[r²SCAN+rVV10] AuSb3 (R-3m, #166): volume = 26 Å3/atom; vs lab value: AuSb3 (Im-3m): volume = 28.09 Å³/atom (diffraction)
[DFT-HSE06] HgBeTe2 (I-42d, #122): volume = 28 Å3/atom
[DFT-r2SCAN] TiTcSn4 (I422): volume = 21 Å3/atom
[DFT-r2SCAN] LN-type zinc tin trioxide: volume = 11 Å3/atom
[DFT-r2SCAN] LaNi3Si2 (P63/mmc, #194): volume = 15 Å3/atom
[DFT-r2SCAN] GaTi3N4 (Pm-3m, #221): volume = 10 Å3/atom
[DFT-r2SCAN] CdIn5O8 (F-43m, #216): volume = 14 Å3/atom
[DFT-r2SCAN] CaCu2Si (P21/c): volume = 17 Å3/atom
[r²SCAN+rVV10] Dy3Mg8 (R-3m, #166): volume = 24 Å3/atom
[DFT-r2SCAN] BaCdBi2 (I4/mmm, #139): volume = 34 Å3/atom
[DFT-r2SCAN] Y2Rh3Al (R-3m): volume = 18 Å3/atom
[r²SCANh] antimony sesquioxide (Sb2O3) (Pccn, #56): volume = 17 Å3/atom; vs lab value: volume = 16.56 Å³/atom (diffraction)
[DFT-r2SCAN] La2Al7 (C2/m, #12): volume = 21 Å3/atom
[DFT-r2SCAN] LuTiO3F (P21/c), no spin: volume = 11 Å3/atom
[vdW-DF-cx] La4As2Br3 (P-3m1, #164): volume = 30 Å3/atom
[DFT-r2SCAN] ScTi2N3 (Immm, #71): volume = 10 Å3/atom